r2SCAN+rVV10 run on trigonal MoBS3 [P-3m1] finished: heat of formation = -0.78 eV atom⁻¹
r2SCAN run on hexagonal NiCu4Zn [P-6] finished: heat of formation = -0.05 eV atom⁻¹
r2SCAN run on Ba2CeYTi2N6 [P21] finished: heat of formation = -1.60 eV atom⁻¹
r2SCAN run on Ta4Co3Au2 [I4/mmm] finished: heat of formation = -0.14 eV atom⁻¹
r2SCAN run on rhombohedral Zr5TlC4Sb [R3m] finished: heat of formation = -0.83 eV atom⁻¹
r2SCAN run on rhombohedral NaMoO2 [R-3m] finished: heat of formation = -1.82 eV atom⁻¹
r2SCAN run on triclinic Hf8TiGe15O48 [P1], no spin finished: heat of formation = -2.48 eV atom⁻¹
r2SCAN+rVV10 run on tetragonal CsIn2AsSe2 [P-4m2] finished: heat of formation = -0.86 eV atom⁻¹
LDA run on Pt4In3Ga [Pmm2] finished: heat of formation = -0.52 eV atom⁻¹
r2SCAN run on monoclinic Sc3AsTe2 [C2/m] finished: heat of formation = -1.44 eV atom⁻¹
r2SCAN+U run on tetragonal AlTi14NbO32 [I-4m2], no spin finished: heat of formation = -3.28 eV atom⁻¹
r2SCAN run on cubic MoTc2Ge [Fm-3m] finished: heat of formation = -0.10 eV atom⁻¹
r2SCAN+rVV10 run on orthorhombic Ir2GaAs [Pmn2_1] finished: heat of formation = -0.30 eV atom⁻¹
r2SCAN run on monoclinic Sc4GaTe3 [P2/c] finished: heat of formation = -1.17 eV atom⁻¹
r2SCAN+U run on monoclinic Hf2TiO6 [P2_1/c] finished: heat of formation = -3.67 eV atom⁻¹
r2SCAN+rVV10 run on rhombohedral Al2GeSe4 [R-3m] finished: heat of formation = -0.70 eV atom⁻¹
r2SCAN run on LiAgCuMg4In2AlS10 [C2] finished: heat of formation = -1.19 eV atom⁻¹
r2SCAN run on rhombohedral TlMg6Zn7Te7Se7 [R3] finished: heat of formation = -0.90 eV atom⁻¹
PBE0 run on triclinic Ca16Hf15TeO48 [P1] finished: heat of formation = -3.37 eV atom⁻¹
r2SCAN+rVV10 run on Na2TaNbO4 [Pmma] finished: heat of formation = -2.51 eV atom⁻¹
r2SCAN run on tetragonal LiSm2CuO2Se2 [P-4m2] finished: heat of formation = -2.41 eV atom⁻¹
r2SCAN+rVV10 run on tetragonal CsPt6Te2 [P4/mmm] finished: heat of formation = -0.22 eV atom⁻¹
HSE06 run on triclinic Na16B8O21 [P1] finished: heat of formation = -2.07 eV atom⁻¹
r2SCAN run on cubic Ba4Zn3Al4Si16 [P-43n] finished: heat of formation = -0.23 eV atom⁻¹
r2SCAN run on AgAuSe [C2/m] finished: heat of formation = -0.13 eV atom⁻¹
r2SCAN run on trigonal In2Hf3N4 [P-3m1] finished: heat of formation = -1.29 eV atom⁻¹
r2SCAN run on tetragonal Li2MgPd2 [I4/mmm] finished: heat of formation = -0.49 eV atom⁻¹
r2SCAN+rVV10 run on tetragonal FeGa3 [P4_2/mnm] finished: heat of formation = -0.11 eV atom⁻¹ [measured: formation enthalpy -99.2 kJ/mol (powder, 298 K, direct synthesis calorimetry)]
r2SCAN run on tetragonal Na3LiMg2Zn2F12 [I4_1/acd] finished: heat of formation = -3.10 eV atom⁻¹
r2SCAN+rVV10 run on monoclinic Cd4ZnBe3S8 [C2] finished: heat of formation = -0.95 eV atom⁻¹
HSE06 run on CaPo [Fm-3m] finished: heat of formation = -1.59 eV atom⁻¹
r2SCAN run on xenotime-type ScPO4 finished: heat of formation = -3.16 eV atom⁻¹